Computed values

We ran GGA-PBE on AgCuAsS3 (space group Cc) and found that its average Cu-site bond length (4 nearest neighbors) is 2.307 Å. We ran HSE on the scandium gallium aluminum nitride ScGaAlN3 (space group I4mm) ((001)-plane biaxial strain: -2%) and found that its calculated minimum vertical band gap is 1.926 eV. When Hf3Ge2SiN8 (space group Pm) is calculated with AM05, the volume is 14.2 A^3/atom. When Si3C2Ge (space group Cm) is calculated with PET-MAD-S 1.6 (machine-learned potential), the formation enthalpy is 0.15 eV/atom. We ran GGA-PBE on AuNi3In4 (space group P3m1) and found that its N(E) within ~0.2 eV of EF is 0.673 states/eV per atom. We ran PW91 on the Pd-Au-Ag compound Pd2AuAg (space group C2/m) (at p = 15 GPa) and found that its electronic density of states at the Fermi level N(EF) is 0.525 states/eV per atom and its ⟨vF⟩ is 5.718 10⁵ m/s. We ran GW (G₀W₀@PBE) on the calcium scandium gallium carbide CaScGaC2 (space group P-4m2) and found that its calculated band gap is 1.23 eV. When cubic ruthenium tetroxide is calculated with r2SCAN+D3(BJ), the volume is 14.5 A^3/atom. When ordered Sc0.8In0.2N (space group C2/m) (uniaxial [100] strain of -2%) is calculated with GGA-PBEsol, the volume is 11.3 A^3/atom. We ran GGA-PBE on Al2Ga4P5As (space group Pmm2) and found that its calculated band gap is 1.49 eV. When the V-Pt-Ni compound VPt2Ni (space group P21/m) is calculated with GGA-PBE, the formation enthalpy is -0.39 eV/atom. We ran GGA-PBEsol on ZnMgPI (space group P3m1) and found that its volume is 27.8 A^3/atom. We ran SevenNet-l3i5 (machine-learned potential) on the scandium lead niobium oxide ScPb2NbO6 (space group Amm2) and found that its K0 is 93 GPa. When the scandium gallium oxide Sc3GaO6 (space group R3) ((11-20)-plane biaxial strain: -3%) is calculated with revTPSS (remark: doubtful), the hole effective mass (harmonic mean over directions) is 1.233 mₑ. We ran Stillinger-Weber (force field) on ordered Cd0.4Zn0.6S (space group R3m) and found that its volume is 21.7 A^3/atom. When the vanadium tantalum carbide VTaC2 (space group R-3m) ((0001)-plane biaxial strain: -0.5%) is calculated with PET-MAD-S 1.6 (machine-learned potential), the volume is 10.0 A^3/atom. When wurtzite magnesium telluride is calculated with r2SCAN+rVV10, the volume is 33.4 A^3/atom. Experimentally, MgTe (P63mc) has a volume of 32.42 Å³/atom (diffraction). We ran DFT-LDA on vanadium monoselenide (space group Cmcm) (at p = 8 GPa) and found that its magnetization M is 0.00 μ_B/atom. When AsAlO3 (space group R3m) (at p = 3 GPa) is calculated with GGA-PBE, the hole effective mass (harmonic mean over directions) is 1.421 mₑ. We ran r2SCAN+rVV10 on a sheet of ordered Hf0.5Zr0.5SnTe4 and found that its N(E) within ~0.2 eV of EF is 0.287 states/eV per atom. When the zirconium tungsten molybdenum nitride ZrWMo2N4 (space group P2/m) (at p = 3 GPa) is calculated with AM05, the volume is 10.2 A^3/atom. We ran GGA-PBE on the titanium yttrium scandium oxide Ti2YScO6 (space group P3m1) (at p = 1.5 GPa) and found that its cell parameter a is 3.413 Å, its lattice parameter c is 11.19 Å, its calculated density is 4.789 g cm⁻³, its avg. NN distance rNN is 2.107 Å, its shortest center-to-vertex distance in the Ti coordination polyhedron is 2.000 Å and its longest Ti bond length in the first coordination shell is 2.077 Å. When the vanadium nickel silicide VNiSi (space group F-43m) is calculated with PET-OMat-S (machine-learned potential), the K0 is 158 GPa. When a sheet of ordered Hf0.5Zr0.5SSe (biaxially strained in plane by +0.75%) is calculated with PBE0@PBE, the E_vac − E_VBM is 6.79 eV. When indium antimonide (space group P4/mmm) (at p = 1 GPa) is calculated with GGA-PBE, the N(E) within ~0.2 eV of EF is 0.517 states/eV per atom and the ⟨vF⟩ is 11.06 10⁵ m/s. We ran RPBE on the potassium magnesium antimonide KMgSb (space group P4/nmm) and found that its stiffness matrix element C33 is 27.83 GPa, its stiffness matrix element C44 is 10.68 GPa, its Poisson's ratio νH in the Hill approximation is 0.224, its vL (polycrystal) is 3.529 km/s, its aggregate shear-wave velocity VS is 2.105 km/s and its Debye temperature derived from elastic moduli is 213.8 K. We ran GGA-PBEsol on AlB3N2P2 (space group R3m) (at p = 6 GPa) and found that its volume change is -2.826 %. When Hf3InN4 (space group Pm-3m) is calculated with GGA-PBEsol, the volume is 11.9 A^3/atom. We ran vdW-DF-C09 on ordered Mg0.25Zn0.75S (space group Pm) and found that its hole effective mass (harmonic mean over directions) is 0.465 mₑ. When RuZrMo4N6 (space group P3m1) (+2% uniaxial strain along [1-100]) is calculated with GGA-PBE, the lattice parameter c is 16.97 Å, the calculated density is 8.713 g cm⁻³, the avg. NN distance rNN is 2.157 Å, the shortest center-to-vertex distance in the Ru coordination polyhedron is 2.073 Å, the longest Ru bond length in the first coordination shell is 2.268 Å and the strain averaged over the two transverse directions is -0.553 %. We ran GGA-PBE on the indium gallium phosphide In2GaP3 (space group Imm2) (remark: without LO-TO splitting) and found that its highest-frequency Γ mode without LO–TO splitting is 346 cm-1. When MoHfCN (space group P3m1) is calculated with GGA-PBEsol, the calculated band gap is 0.00 eV.